## CaCuOS (Pmmm, no. 47), at 5 GPa
DFT-PBE results
unit-cell parameter a: 3.534 Å
unit cell dimension b: 4.081 Å
c-axis length: 4.354 Å
D_calc: 4.012 g/cm³
mean NN distance: 2.239 Å
shortest bond length from Ca to its first coordination sphere: 2.699 Å

## ZrSnTe4 (P-3m1, no. 164)
r2SCAN+D3(BJ) results
unit-cell parameter a: 4.051 Å
c-axis length: 13.45 Å
D_calc: 6.255 g/cm³
mean NN distance: 2.923 Å
shortest bond length from Sn to its first coordination sphere: 2.930 Å
d_max from Sn to its first coordination shell: 2.930 Å

## MgHgAsBr (P3m1, no. 156)
DFT-PBE results
unit-cell parameter a: 4.507 Å
c-axis length: 7.230 Å
D_calc: 4.958 g/cm³
mean NN distance: 2.592 Å

## ordered CuIn0.5Al0.5O2 (P2/m, no. 10), +0.75% uniaxial strain along [010]
DFT-PBEsol results
unit-cell parameter a: 5.398 Å
unit cell dimension b: 3.083 Å
c-axis length: 5.964 Å
D_calc: 5.856 g/cm³
mean NN distance: 1.883 Å
shortest bond length from Al to its first coordination sphere: 1.897 Å

## HgSiN2 (R3m, no. 160)
DFT-r2SCAN results
unit-cell parameter a: 3.121 Å
c-axis length: 17.73 Å
D_calc: 8.550 g/cm³
mean NN distance: 1.850 Å

## marcasite FeS2, +1.6% uniaxial strain along [001]
DFT-PBE results
unit-cell parameter a: 4.412 Å
unit cell dimension b: 5.404 Å
c-axis length: 3.444 Å
D_calc: 4.851 g/cm³
mean NN distance: 2.226 Å
shortest bond length from S to its first coordination sphere: 2.226 Å
experiment: FeS2 (Pnnm): a = 4.445, b = 5.425, c = 3.386 Å (diffraction, on the paper's own axes); unstrained FeS2 (marcasite, Pnnm): density = 4.9 g/cm³ (specific gravity)

## Sb4GaVO10 (Cm), -2.4% biaxial strain in the (001) plane
DFT-PBE results
unit-cell parameter a: 5.294 Å
unit cell dimension b: 16.01 Å
c-axis length: 5.596 Å
D_calc: 5.374 g/cm³
mean NN distance: 1.901 Å
shortest bond length from V to its first coordination sphere: 1.720 Å

## ZrTi2VSi4 (Pmm2, no. 25), at 4 GPa
DFT-PBEsol results
unit-cell parameter a: 3.563 Å
unit cell dimension b: 7.290 Å
c-axis length: 4.484 Å
D_calc: 4.993 g/cm³
mean NN distance: 2.540 Å
shortest bond length from Zr to its first coordination sphere: 2.682 Å

## Cu3TaAs2I2 (Cmm2, no. 35), at 3 GPa
DFT-PBEsol results
unit-cell parameter a: 7.999 Å
unit cell dimension b: 7.872 Å
c-axis length: 5.651 Å
D_calc: 7.235 g/cm³
mean NN distance: 2.428 Å
shortest bond length from As to its first coordination sphere: 2.355 Å

## Sr2HfSnO6 (P4/mmm, no. 123)
DFT-PBE results
unit-cell parameter a: 5.820 Å
c-axis length: 4.140 Å
D_calc: 6.731 g/cm³
mean NN distance: 2.230 Å

## Na5H7Se4O18 (P-1), -1.2% biaxial strain in the (010) plane
DFT-r2SCAN results
unit-cell parameter a: 5.852 Å
unit cell dimension b: 7.281 Å
c-axis length: 9.717 Å
D_calc: 3.089 g/cm³
mean NN distance: 1.500 Å
shortest bond length from Na to its first coordination sphere: 2.263 Å
experiment: Na5H7Se4O18 (P-1): a = 5.954 Å (diffraction, on the paper's own axes)

## Rb2KFe2O4 (Cmcm)
PBE+U results
unit-cell parameter a: 6.377 Å
unit cell dimension b: 9.900 Å
c-axis length: 11.25 Å

## Na3ClI2 (P-3m1, no. 164), +1.5% biaxial strain in the (0001) plane
DFT-PBE results
unit-cell parameter a: 4.486 Å
c-axis length: 10.71 Å
D_calc: 3.189 g/cm³
mean NN distance: 3.111 Å
shortest bond length from I to its first coordination sphere: 3.225 Å
d_max from I to its first coordination shell: 3.225 Å

## Fe3Ni3C2 (C2, no. 5), -3% uniaxial strain along [001]
DFT-PBEsol results
unit-cell parameter a: 7.885 Å
unit cell dimension b: 4.623 Å
c-axis length: 4.176 Å
D_calc: 8.019 g/cm³
mean NN distance: 1.875 Å
shortest bond length from Fe to its first coordination sphere: 1.875 Å

## KCrAs2O7 (C2, no. 5)
DFT-PBEsol results
unit-cell parameter a: 7.521 Å
unit cell dimension b: 8.383 Å
c-axis length: 6.521 Å
D_calc: 3.008 g/cm³
mean NN distance: 1.818 Å
β angle of the conventional unit cell: 108.6 °

## wurtzite InAs
DFT-PBEsol results
unit-cell parameter a: 4.298 Å
c-axis length: 7.063 Å
D_calc: 5.578 g/cm³
mean NN distance: 2.635 Å
shortest bond length from As to its first coordination sphere: 2.635 Å
d_max from As to its first coordination shell: 2.644 Å
experiment: a = 4.274 Å (wurtzite); InAs (cubic, F-43m): density = 5.67 g/cm³ (298 K)

## GeSi2N4 (Pm, no. 6), -0.8% uniaxial strain along [100]
DFT-PBEsol results
unit-cell parameter a: 7.701 Å
unit cell dimension b: 2.969 Å
c-axis length: 7.773 Å
D_calc: 3.970 g/cm³
mean NN distance: 1.753 Å
shortest bond length from N to its first coordination sphere: 1.723 Å

## TiWO5 (Pmn21, no. 31)
DFT-PBE results
unit-cell parameter a: 3.802 Å
unit cell dimension b: 3.939 Å
c-axis length: 12.66 Å
D_calc: 5.462 g/cm³
mean NN distance: 1.807 Å

## Sn3Ge2C9 (R3m, no. 160), at 0.5 GPa
rev-vdW-DF2 results
unit-cell parameter a: 3.006 Å
c-axis length: 64.06 Å
D_calc: 6.059 g/cm³
mean NN distance: 1.817 Å
shortest bond length from Ge to its first coordination sphere: 1.893 Å
d_max from Ge to its first coordination shell: 1.988 Å

## ordered W0.75Mo0.25Ge0.25Si1.75 (Amm2, no. 38), +3% biaxial strain in the (010) plane
DFT-r2SCAN results
unit-cell parameter a: 3.322 Å
unit cell dimension b: 6.365 Å
c-axis length: 16.17 Å
D_calc: 8.904 g/cm³
mean NN distance: 2.637 Å
shortest bond length from Ge to its first coordination sphere: 2.685 Å

## GeS2 (P42/nmc, no. 137)
PBE+D3(BJ) results
unit-cell parameter a: 3.484 Å
c-axis length: 10.82 Å
D_calc: 3.458 g/cm³
mean NN distance: 2.249 Å
experiment: a = 3.469, c = 10.975 Å (powder, Rietveld refinement); GeS2 (orthorhombic, Fdd2): density = 3.01 g/cm³

## Zr3SiO8 (P-43m, no. 215)
DFT-r2SCAN results
unit-cell parameter a: 5.031 Å
D_calc: 5.604 g/cm³
mean NN distance: 1.904 Å
shortest bond length from Zr to its first coordination sphere: 2.069 Å
d_max from Zr to its first coordination shell: 2.069 Å

## Ca6As3Br2Cl (P31m, no. 157)
DFT-r2SCAN results
unit-cell parameter a: 7.595 Å
c-axis length: 7.499 Å
D_calc: 2.928 g/cm³
mean NN distance: 2.875 Å

## ScB2N3 (Cm, no. 8)
DFT-PBE results
unit-cell parameter a: 10.82 Å
unit cell dimension b: 2.689 Å
c-axis length: 7.472 Å
D_calc: 3.411 g/cm³
mean NN distance: 1.586 Å
β angle of the conventional unit cell: 103.4 °